Simulation summary

Calculations on rhombohedral AlCo$_{8}$Ta$_{3}$ (R3m) (at 15 GPa) with PBE yield a unit cell dimension a of 4.646 Å, a length of lattice vector c of 22.75 Å, a volumetric mass density of 12.20 g cm⁻³, an average nearest-neighbor distance of 2.433 Å, a shortest bond length from Co to its first coordination sphere of 2.303 Å and a longest Co bond length in the first coordination shell of 2.341 Å.

With r2SCAN, we obtain for SnSi2O6 (C222) a computed band gap E$_{g}$ of 4.00 eV.

With PBE, we obtain for tetragonal Ce$_{2}$InNi$_{2}$ (P4/mbm) (same cell size and shape as La$_{2}$Ni$_{2}$In) a density of states within about 0.2 eV of the Fermi energy of 2.095 states/eV per atom, a spin polarization near E$_{F}$ of 31.59 % and a maximum local spin moment of 0.298 μB.

With WC, we obtain for Si a mean atomic volume of 20.1 Å^3/atom. Experiment gives it a volume of 20.02 Å³/atom (298 K, diffraction).

Calculations on TiSiO4 (Cmmm) (-1% biaxial strain in the (001) plane) with PBEsol yield a mean atomic volume of 9.1 Å^3/atom.

With GFN1-xTB (tight binding), we obtain for rhombohedral C$_{4}$GeSi$_{5}$ (R3m) (at 2.5 GPa) a density of states within about 0.2 eV of the Fermi energy of 0.165 states/eV per atom.

With optB86b-vdW, we obtain for rock-salt CV (Fm$\bar{3}$m) a mean atomic volume of 8.9 Å^3/atom. In the lab, CV (Fm-3m) shows a volume of 9.14 Å³/atom (diffraction).

With r2SCAN, we obtain for rhombohedral Ge$_{9}$Si (R3m) (biaxially strained by -1.5% in the (0001) plane) an energy difference ΔE with respect to the unstrained lattice of 6.242 meV per atom and an average in-plane stress (tensile positive) of -3.026 GPa.

With PBEsol+D3(BJ), we obtain for orthorhombic AsCu$_{3}$S$_{4}$ ((001) plane strained biaxially by +1.6%, remaining dimensions unchanged) an energy difference ΔE with respect to the unstrained lattice of 5.578 meV per atom and an average in-plane stress (tensile positive) of 3.077 GPa.

Calculations on rhombohedral SeTeZn$_{2}$ (R$\bar{3}$m) with PBE yield a heat of formation of -0.27 eV/atom.

With PBE, we obtain for KCaWNbO6 (F-43m) a mean atomic volume of 12.7 Å^3/atom.

Calculations on tetragonal GeS$_{4}$Si (I$\bar{4}$) (biaxially strained by -1% in the (001) plane) with PBE yield a computed band gap E$_{g}$ of 2.28 eV.

Calculations on monoclinic AlBN$_{2}$ (C2/m) with rev-vdW-DF2 yield a heat of formation of -0.94 eV/atom.

With PBE, we obtain for a sheet of Nb2MoWS8 (+1% biaxial strain in its plane) a computed band gap E$_{g}$ of 0.00 eV.

Calculations on 1T-PtSe$_{2}$ (P$\bar{3}$m1) with r²SCAN+rVV10 (remark: doubtful: it relaxed to a cell whose proportions differ from the given one's by over 8%) yield a mean atomic volume of 21.2 Å^3/atom. When it is measured, the volume is 20.18 Å³/atom (diffraction).

Calculations on orthorhombic MoTa$_{2}$W$_{2}$ (Fmm2) (-2.4% strain along [001], no Poisson relaxation) with PBE yield a density of states within about 0.2 eV of the Fermi energy of 0.528 states/eV per atom.

Calculations on rhombohedral NaO$_{2}$Y (R$\bar{3}$m) with PBE yield a volumetric mass density of 4.222 g cm⁻³, an average nearest-neighbor distance of 2.362 Å, a unit cell dimension a of 3.422 Å, a length of lattice vector c of 16.74 Å and an average O-site bond length (6 nearest neighbors) of 2.425 Å. When it is measured, a = 3.405, c = 16.601 Å (powder XRD).

With r2SCAN, we obtain for cubic AgLi (Pm$\bar{3}$m) (same cell size and shape as ScAg) a density of states within about 0.2 eV of the Fermi energy of 0.294 states/eV per atom and an average Fermi velocity of 9.322 10⁵ m/s.

Calculations on rhombohedral CIn$_{2}$Te (R3m) (biaxially strained by -2% in the (0001) plane) with PBE yield a mean atomic volume of 24.9 Å^3/atom.

Calculations on tetragonal Cu$_{2}$IrNi$_{2}$ (I4/mmm) with PBEsol yield a magnetization M of 0.24 μ_B/atom.

Calculations on ZrSe2 (P-3m1) with SevenNet-l3i5+D3(BJ) (machine-learned potential) yield an elastic stiffness constant C$_{44}$ of 13.12 GPa and a Poisson's ratio (Hill) of 0.268.

Calculations on WP (F-43m) with PET-OMat-S (machine-learned potential) yield a heat of formation of 0.57 eV/atom.

Calculations on cubic HfPtSi (F$\bar{4}$3m) with r2SCAN (remark: without LO-TO splitting) yield an ω$_{max}$(Γ) of 260 cm^-1.

With PBEsol, we obtain for tetragonal AsGa$_{3}$P$_{2}$ (I$\bar{4}$m2) (same cell size and shape as In$_{3}$P$_{2}$As) an average nearest-neighbor distance of 2.566 Å and an average Ga-site bond length (4 nearest neighbors) of 2.576 Å.